DFT results

SevenNet-l3i5 (machine-learned potential) run on CuO (space group I4/m) finished: average volume per atom = 12 Å3/atom [expt.: CuO (C2/c): volume = 9.85 Å³/atom (diffraction)]
PBEsol run on Sn6TeSe3S4 (space group P1) finished: average volume per atom = 27 Å3/atom